At the PBEsol+U+SOC level, elpasolite Cs2KCuF6 shows a calculated bandgap energy of 2.14 eV.
At the hybrid DFT (HSE06) level, FrNiH (Cmcm) (remark: doubtful) shows a calculated bandgap energy of 0.41 eV.
According to vdW-DF-C09, Ba2MgCd3Ge4 (C222) (+0.5% biaxial strain in the (001) plane) has a calculated bandgap energy of 0.00 eV.
At the PBEsol+D3(BJ) level, SbAsN6 (R3) (+0.5% uniaxial deformation along [11-20]) shows a calculated bandgap energy of 0.83 eV.
According to DD-RSH-CAM, FrCsIn2S4 (C2) has a calculated bandgap energy of 4.53 eV.
At the hybrid DFT (HSE06) level, TaNb6Pd (I4/mmm) shows a calculated bandgap energy of 0.00 eV.
According to B3PW91, TlS3Cl (R3m) has a calculated bandgap energy of 3.15 eV.
In experiments on GaP (wurtzite, P63mc), the band gap is 2.13 eV (nanostructure, 4 K). At the SCAN0 level, wurtzite gallium phosphide (P6_3mc) (+2.4% equibiaxial strain in (10-10)) shows a calculated bandgap energy of 2.66 eV.
At the HSE12s level, LuAlCO (P63mc) shows a calculated bandgap energy of 2.33 eV.
According to hybrid DFT (HSE06), TiHfNiAu (P4mm) has a calculated bandgap energy of 0.00 eV.
According to DFT-PBEsol, SrAg2PbCl6 (R-3) (+0.75% uniaxial strain along [1-100]) has a calculated bandgap energy of 3.10 eV.
At the optB86b-vdW level, Hf2Pd3Pt3 (Fmmm) shows a calculated bandgap energy of 0.00 eV.
At the DFT (r2SCAN) level, Ta3Te2 (I4/mmm) shows a calculated bandgap energy of 0.00 eV.
In experiments on unstrained TaSe2 (R3m), the band gap is 0 eV (a metal, no gap). At the HSEsol level, 3R-TaSe2 (R3m) (+3% shear strain between [1-100] and [11-20]) shows a calculated bandgap energy of 0.00 eV.
At the optPBE-vdW level, AgHg2GaS4 (I-42m) (remark: doubtful: the gap is so narrow that the bands may be crossed or inverted) shows a calculated bandgap energy of 0.07 eV.
At the DFT-PBEsol level, CoZnSb (F-43m) shows a calculated bandgap energy of 0.00 eV.